| Formula | Space group | Case | Theory | Remark | E_form [eV per atom] | lab value |
|---|---|---|---|---|---|---|
| Ti3InN | C2/m | - | r2SCAN+SOC | doubtful: it includes the strain energy of another functional's geometry | -0.96 | - |
| YTi2S4I | P4/mmm | - | r2SCAN | - | -1.52 | - |
| WMo2Al | P42/mmc | - | HSE06 | - | -0.18 | - |
| Pd6MnNiS8 | P2/m | - | r2SCAN | - | -0.53 | - |
| Ba5Sb2O2 | C2/m | - | PBEsol+D3 | - | -1.89 | - |
| BaSrZnBi2 | Cmc21 | - | PBEsol | - | -0.74 | - |
| NiCuIn4 | P4/mmm | - | PBEsol | - | -0.10 | - |
| SrCuSb | P63/mmc | - | optPBE-vdW | doubtful: it includes the strain energy of another functional's geometry | -0.75 | - |
| Co4Pt4Ni5Rh | Pm | - | PBEsol | - | 0.04 | - |
| In4Al3GaN2As6 | Cm | - | PBEsol | - | -0.26 | - |
| SiSn | P-3m1 | - | r2SCAN | - | 0.14 | - |
| In3Al2GaP6 | Cm | - | r2SCAN+rVV10 | - | -0.49 | - |
| AuInSn | P42/mmc | - | PET-OMAD-S (machine-learned potential) | - | -0.20 | - |
| HfSbSe4 | C2/m | sheet, 1 layer | rVV10 | - | -0.58 | - |
| CuAlSeS | Cc | - | HSE06 | doubtful: it includes the strain energy of another functional's geometry | -0.89 | - |
| Sb6S3Se2Te4 | Cm | sheet, 1 layer | LDA | doubtful: it includes the strain energy of another functional's geometry | -0.16 | - |
| Ca3As2P | P-62m | - | MACE-MPA-0 (machine-learned potential) | - | -1.10 | - |
| Sc8AsPBi6 | Immm | - | PBEsol | - | -0.87 | - |
| Ti5O9 | P-1 | - | BEEF-vdW | doubtful: it includes the strain energy of another functional's geometry | -3.03 | formation enthalpy -4319.5 kJ/mol (298 K) |
| RbPO3 | P21/c | - | r2SCAN | - | -2.45 | formation enthalpy -1237 kJ/mol (298.15 K, National Bureau of Standards evaluation of decomposition pressures) |
| Te2BiAsCl2 | Cm | - | rev-vdW-DF2 | doubtful: it includes the strain energy of another functional's geometry | -0.57 | - |
| BeHgS2 | R3m | - | r2SCAN+D4 | - | -0.64 | - |
| Bi2Sb2SeSTe4 | - | ultrathin sheet | r2SCAN | - | -0.25 | - |
| MoAl2 | Cmcm | - | r2SCAN | - | -0.33 | - |